First-principles data

formula, symmetry, case, theory, remark, result, expt.
BaIrPtO₆, P312, +0.5% (0001) biaxial strain, MACE-MPA-0 (machine-learned potential), -, volume 16.0 Å3/atom, -
Ni₂CuIn, Pmmn, -, r2SCAN meta-GGA, -, crystallographic density Dx 9.470 g cm⁻³; average nearest-neighbor distance ⟨dNN⟩ 2.529 Å; unit cell dimension a 4.261 Å; lattice constant b 5.424 Å; lattice parameter c 4.489 Å; average In-site bond length (12 nearest neighbors) 2.654 Å, -
B2 RhGa, Pm3̄m, -, PET-OMat-S (machine-learned potential), -, volume 14.0 Å3/atom, volume = 13.55 Å³/atom (diffraction)
Cu₃Ag, Pmm2, -, HSE06 hybrid DFT, -, volume 13.6 Å3/atom, -
TaFe2B4, Immm, -, BEEF-vdW, -, density of states within about 0.2 eV of the Fermi energy 0.535 states/eV per atom; spin polarization near EF -55.18 %; largest atomic spin magnetic moment 0.995 Bohr magnetons, -
MnCoNi₄, Pmmm, -, MEAM (force field), -, bulk modulus K 189 GPa, -
SrAuO₂, Cmmm, -, r2SCAN meta-GGA, -, volume 15.6 Å3/atom, -
TiNbAu₈, P4/m, -, HSE06 hybrid DFT, doubtful: it includes the strain energy of another functional's geometry, ΔHf -0.16 eV/atom, -
Fe₄ZnGa₃, R3̄m, "uniaxial strain ∥ [11̄00]: -2.4%, transverse dimensions constant", r2SCAN meta-GGA, -, density of states within about 0.2 eV of the Fermi energy 0.739 states/eV per atom; spin polarization near EF -65.30 %; largest atomic spin magnetic moment 2.605 Bohr magnetons, -
Ge₆TiTe₈, R3̄, -, DFT-LDA, -, harmonic mean of the directional hole effective masses 0.416 m_e, -
Pb₃Au₂Zn₂P₄, P3̄m1, shear strain of +3.6% between the [112̄0] and [0001] directions, r2SCAN meta-GGA, -, average nearest-neighbor distance ⟨dNN⟩ 2.611 Å; shortest Pb–neighbor distance in the first coordination shell 3.027 Å; longest center-to-vertex distance in the Pb coordination polyhedron 3.627 Å, -
FeIn₂SnO₆, R3, -, DFT (PBEsol), -, density of states within about 0.2 eV of the Fermi energy 0.482 states/eV per atom; spin polarization near EF -94.48 %; largest atomic spin magnetic moment 3.548 Bohr magnetons, -
Ga2AlN3, C222, -, DFT (PBEsol), -, Hill shear modulus 110.2 GPa; Young's modulus E in the Hill approximation 277.7 GPa; ν_VRH 0.260; empirical Vickers hardness estimate 16.64 GPa; longitudinal acoustic velocity (polycrystalline average) 8.072 km s⁻¹, -
Cs₄AsI, Imma, -, DFT (PBEsol), -, frequency of the highest optical mode at Γ in the computed cell 109.9 1/cm; relative energy E_rel (reference: R3̄m ordering) -4.930 meV atom⁻¹, -
Li₂RaGeSe₄, I4̄2m, under uniaxial strain of -1.6% in the [100] direction, DFT (PBEsol), -, volume 25.8 Å3/atom, -
AgCuCl₆, P312, -, r2SCAN meta-GGA, -, ΔHf -0.31 eV/atom, -
PtPdSb₄, P4/mmm, -, PET-OMat-S (machine-learned potential), -, Hill shear modulus 15.68 GPa; Young's modulus E in the Hill approximation 44.71 GPa; elastic stiffness c11 123.2 GPa; elastic stiffness c12 99.42 GPa; elastic stiffness c13 80.52 GPa; elastic stiffness c33 139.0 GPa, -
antimony(V) chloride, P6₃/mmc, -, rev-vdW-DF2, doubtful, harmonic mean of the directional hole effective masses 3.835 m_e, -
Sc₃Ti₃FeBiSb, P6̄2c, -, SevenNet-0 (machine-learned potential), -, Hill shear modulus 25.42 GPa; Young's modulus E in the Hill approximation 67.96 GPa; frequency of the highest optical mode at Γ in the computed cell 336.7 1/cm; relative energy E_rel (reference: P6̄ ordering) 2.746 meV atom⁻¹; ν_VRH 0.337; longitudinal acoustic velocity (polycrystalline average) 4.117 km s⁻¹, -
FeCo₄Al₅, P4/mmm, -, PET-OMat-S (machine-learned potential), -, bulk modulus K 175 GPa, -
tungsten(IV) selenide, P3̄m1, under 8 GPa, OFR2, doubtful: it includes the strain energy of another functional's geometry, relative enthalpy ΔH vs. the P6̄m2 polymorph 173.1 meV atom⁻¹, -
Ti₃Mo₂, R3̄m, -, r2SCAN+rVV10, doubtful: it includes the strain energy of another functional's geometry, ΔHf -0.11 eV/atom, -
Pb₂BeSTe₂, I4/mmm, under 4.5 GPa, MS-PBEl, -, calculated E_gap 0.62 eV, -
Pd2AlSn, P21/c, -2.4% uniaxial strain along [001], HSE06 hybrid DFT, -, calculated E_gap 0.00 eV, -
NbMo₂Se₄Te₂, P6̄m2, -, r2SCAN+D3(BJ), -, unit cell dimension a 3.381 Å; lattice parameter c 20.93 Å; crystallographic density Dx 6.859 g cm⁻³; average nearest-neighbor distance ⟨dNN⟩ 2.623 Å; shortest Te–neighbor distance in the first coordination shell 2.780 Å; longest center-to-vertex distance in the Te coordination polyhedron 2.780 Å, -
ordered CuTe₀.₂₅Se₀.₂₅S₁.₅, P1, -, r2SCAN meta-GGA, -, volume 19.5 Å3/atom, -
Ba₂Pd₃Bi₃, Immm, -, r2SCAN meta-GGA, -, ΔHf -0.73 eV/atom, -
ordered Ba₀.₂Ca₀.₈Te₀.₆Se₀.₄, Cm, -1.2% (010) biaxial strain, HSE06 hybrid DFT, -, unit cell dimension a 14.74 Å; lattice constant b 4.506 Å; lattice parameter c 10.89 Å; crystallographic density Dx 4.419 g cm⁻³; average nearest-neighbor distance ⟨dNN⟩ 3.072 Å; shortest Se–neighbor distance in the first coordination shell 3.001 Å, -
Cr3Ni, Cmmm, -, HSE06 hybrid DFT, -, ΔHf 0.91 eV/atom, -
C₁₈H₁₀Cl₂, P1̄, under 4 GPa, rVV10, without LO-TO splitting, highest phonon wavenumber at q = 0 (without LO–TO splitting) 3150 1/cm, -
MnRhCl6, C2, spins parallel, HSE06 hybrid DFT, -, magnetic moment 0.50 Bohr magnetons per atom, -
WMn₂Ge, P4/mmm, +1.5% (001) biaxial strain, SCAN, -, optical reflectivity at a wavelength of 589 nm 63.37 %; refractive index at 589 nm 4.918; extinction coefficient at 589 nm 4.322; refractive index at 193 nm 1.641; extinction coefficient at 193 nm 3.097, -